DFT results

211 MAX phase Cr2AlC | optB86b-vdW | cell volume per atom 11.0 A^3/atom
uranium nitride UN (Fm-3m) | r²SCANh | cell volume per atom 15.1 A^3/atom [experiment: volume = 14.56 Å³/atom (diffraction)]